First-principles data

DFT-r2SCAN run on SrCaMg2Si2 [Pmn21] finished: volume = 24.0 Å³ per atom
r2SCAN+rVV10 run on hexagonal Na4HgAs2 [P6_3/mmc] finished: volume = 27.7 Å³ per atom
r2SCAN+D4 run on orthorhombic corrosive sublimate [Pnma] finished: volume = 27.2 Å³ per atom; vs experimental value: volume 27.37 Å³/atom (diffraction)
DFT-r2SCAN run on Li2PdIn [F-43m] finished: volume = 16.1 Å³ per atom
DFT-r2SCAN run on orthorhombic CeCo5P3 [Cmcm] finished: volume = 12.7 Å³ per atom
r2SCAN+U+rVV10 run on monoclinic La2MnInO6 [P2_1/c] finished: volume = 13.2 Å³ per atom
r2SCANh run on LiLuO2 [P3m1] finished: volume = 12.4 Å³ per atom
r2SCAN+D4 run on triclinic Rh2TeBr5 [P-1] finished: volume = 25.8 Å³ per atom
DFT-PBE run on cubic MnFe2As [Fm-3m] finished: volume = 11.6 Å³ per atom
r2SCAN+U run on orthorhombic CaV2O5 [Pmmn] finished: volume = 12.5 Å³ per atom
DFT-r2SCAN run on orthorhombic LuMnSi [Pnma] finished: volume = 17.9 Å³ per atom; vs experimental value: volume 17.65 Å³/atom (diffraction)
r2SCAN+rVV10 run on tetragonal KLaTi2O6 [I-42m] finished: volume = 11.8 Å³ per atom
r2SCAN+D4 run on triclinic SiNH2Cl6 [P1] finished: volume = 23.5 Å³ per atom
r2SCAN+U+rVV10 run on rhombohedral Ac2NiReO6 [R-3] finished: volume = 12.9 Å³ per atom
DFT-r2SCAN run on rhombohedral Ti6PbBi3 [R3m] finished: volume = 21.3 Å³ per atom
DFT-r2SCAN run on ScZrAs2 [P4/mmm] finished: volume = 20.3 Å³ per atom
r2SCAN+rVV10 run on hexagonal Th3ScSb5 [P6_3/mcm] finished: volume = 27.3 Å³ per atom
r2SCAN+D4 run on Bi2Ge2PoTe4 [R3m] finished: volume = 32.0 Å³ per atom
r2SCAN+U run on monoclinic NiTiO(PO4) [C2/c] finished: volume = 11.2 Å³ per atom
r2SCAN+rVV10 run on tetragonal LiAgBa2O4 [P4/mmm] finished: volume = 15.8 Å³ per atom
r2SCAN+U run on tetragonal Ba4ZnFe4O11 [I-4] finished: volume = 15.9 Å³ per atom
DFT (LDA) run on tetragonal silicon(IV) oxide [I-42d] finished: volume = 10.9 Å³ per atom; vs experimental value: SiO2 (P3221): volume 12.55 Å³/atom (diffraction)
DFT-PBEsol run on cubic Li4Mg3HgAs4 [P-43m] finished: volume = 19.6 Å³ per atom
r2SCAN+rVV10 run on orthorhombic Fr2AgBi [Cmcm] finished: volume = 44.4 Å³ per atom